First-principles data

Experimentally, unstrained Te (P3221) has a highest zone-centre phonon of 141 cm⁻¹ (Raman at room temperature). At the PBEsol level, trigonal tellurium (P3_221) (+0.8% uniaxial strain along [1-100]) (remark: without LO-TO splitting) shows a maximum zone-center phonon frequency (no LO-TO splitting) of 126 cm^-1. At the r2SCAN level, LaYO3 (P-3m1) (+3.6% biaxial strain in the (0001) plane) (remark: without LO-TO splitting) shows a maximum zone-center phonon frequency (no LO-TO splitting) of 555 cm^-1. As measured, unstrained MgSiN2 (Pna21) has a band gap of 5.6 eV (X-ray emission and absorption). According to HSE06+D4, orthorhombic magnesium silicon nitride (+1% biaxial strain in the (010) plane) has a calculated E_gap of 5.4 eV. According to PBE, CsCrP2Te7 (C2) (-1% uniaxial strain along [100]) has a total magnetic moment per atom of 0.3 Bohr magnetons per atom.